Simulation summary

Task: estimate the PBEsol result for Cs₃NbO₄ (cesium niobium oxide) (space group Imm2).
Answer: cell volume per atom 25.5 Å³/atom

Q: What does PBEsol give for TaWSi₂C₄ (space group P3m1)?
A: The cell volume per atom is 11.7 Å³/atom.

Task: estimate the SevenNet-l3i5 (machine-learned potential) result for NaNdO₂ (sodium neodymium oxide) (space group R3̄m).
Answer: cell volume per atom 15.8 Å³/atom

Task: estimate the PBEsol result for intermetallic Ta₅Mn₄Ir (space group P4/mmm) (+2.4% [110] uniaxial strain).
Answer: cell volume per atom 14.4 Å³/atom

Q: What does HISS give for intermetallic BaSr₂Zn₄ (space group Immm)?
A: The cell volume per atom is 31.2 Å³/atom.

Q: What does PBEsol give for Ba₂SrSb₂ (barium strontium antimonide) (space group P3̄m1)?
A: The cell volume per atom is 41.0 Å³/atom.

Q: What does LAK give for diamond cubic Sn?
A: The cell volume per atom is 38.0 Å³/atom.
When it is measured, the volume is 34.19 Å³/atom (diffraction).

Q: What does MACE-MPA-0 (machine-learned potential) give for Fe4PdAl5 (space group P4/mmm)?
A: The cell volume per atom is 12.2 Å³/atom.

Task: estimate the r2SCAN+rVV10 result for C₆H₃Cl₃ (space group C2/c) (at 1 GPa).
Answer: cell volume per atom 13.2 Å³/atom

Task: estimate the r2SCAN result for CoNi3Ge2 (space group P4mm) (+1.6% biaxial strain in the (001) plane).
Answer: cell volume per atom 12.1 Å³/atom

Task: estimate the GAM result for intermetallic MgPd₅Hg₂ (space group I4/mmm) (remark: doubtful: it relaxed to a cell whose proportions differ from the given one's by over 8%).
Answer: cell volume per atom 17.7 Å³/atom

Task: estimate the r2SCAN+rVV10 result for InBi₄Se₇ (indium bismuth selenide) (space group P3̄m1).
Answer: cell volume per atom 28.4 Å³/atom

Q: What does vdW-DF-cx give for SnSe₂ (tin selenide) (space group R3̄m)?
A: The cell volume per atom is 26.9 Å³/atom.
In the lab, SnSe2 (P-3m1) shows a volume of 25.64 Å³/atom (diffraction).

Task: estimate the r2SCAN+D3(BJ) result for C₉H₈BrNO (space group P1̄) (at 8 GPa).
Answer: cell volume per atom 7.8 Å³/atom
In experiments on C9H8BrNO (P-1) at ambient pressure, the volume is 10.67 Å³/atom (298 K, diffraction).

Task: estimate the PBEsol result for InGa₅P₂Sb₄ (space group P3m1) (at 3 GPa).
Answer: cell volume per atom 25.3 Å³/atom

Q: What does PBEsol give for K₂AgMnBr₆ (potassium silver manganese bromide) (space group C2/m) (antiferromagnetic order between adjacent (110) planes)?
A: The cell volume per atom is 28.7 Å³/atom.

Q: What does r2SCAN give for SnTiCl₆ (tin titanium chloride) (space group Fm3̄m)?
A: The cell volume per atom is 33.9 Å³/atom.

Task: estimate the Stillinger-Weber (force field) result for Cd₂Zn₅S₅Se₂ (space group R3m).
Answer: cell volume per atom 22.0 Å³/atom

Task: estimate the CHGNet 0.3.0 (machine-learned potential) result for Hf₂NiCu₃AlGa (space group P3m1) (at 7.5 GPa).
Answer: cell volume per atom 14.3 Å³/atom

Task: estimate the r2SCAN result for CdSnF₆ (cadmium tin fluoride) (space group R3̄).
Answer: cell volume per atom 14.8 Å³/atom
Measurements on it find a volume of 15.06 Å³/atom (diffraction).

Task: estimate the r2SCAN result for WMoN₂ (tungsten molybdenum nitride) (space group P6̄m2).
Answer: cell volume per atom 10.2 Å³/atom

Q: What does Stillinger-Weber (force field) give for HgS (mercury sulfide) (space group R3m)?
A: The cell volume per atom is 25.1 Å³/atom.
As measured, HgS (F-43m) has a volume of 25.05 Å³/atom (diffraction).

Q: What does PET-OMAD-S (machine-learned potential) give for Ca4HfPtO8 (space group P2/m)?
A: The cell volume per atom is 12.6 Å³/atom.

Task: estimate the PBEsol result for CaW₂O₆ (calcium tungsten oxide) (space group P3̄1m).
Answer: cell volume per atom 12.9 Å³/atom